optPBE-vdW predicts that Sc2BiTe (C2/m, monoclinic) has a cell volume per atom of 26.8 Å^3/atom.
r2SCAN meta-GGA gives Sn2GeSi9 (P3m1, trigonal) (uniaxial [0001] strain of +1.2%) a cell volume per atom of 22.7 Å^3/atom.
SevenNet-l3i5 (machine-learned potential) predicts that BaSrBi2O2Se3 (Cm, monoclinic) has a cell volume per atom of 26.4 Å^3/atom.
PET-OMAD-S (machine-learned potential) gives 3R-YCuO2 a cell volume per atom of 15.0 Å^3/atom.
When Mg2SiO4 (Pnma) at ambient pressure is measured, the volume is 10.37 Å³/atom (298 K, diffraction). rigid-ion Morse (force field) predicts that Mg2SiO4 (Cmc21, orthorhombic) (at 20 gigapascals) has a cell volume per atom of 8.4 Å^3/atom.
SG4 predicts that VIrCo (P63/mmc, hexagonal) has a cell volume per atom of 12.2 Å^3/atom.
HSE06 hybrid DFT gives CuAgGaBO4 (I-4, tetragonal) a cell volume per atom of 10.5 Å^3/atom.
r2SCAN meta-GGA gives Sc3Al3P2O6 (C2/m, monoclinic) a cell volume per atom of 12.8 Å^3/atom.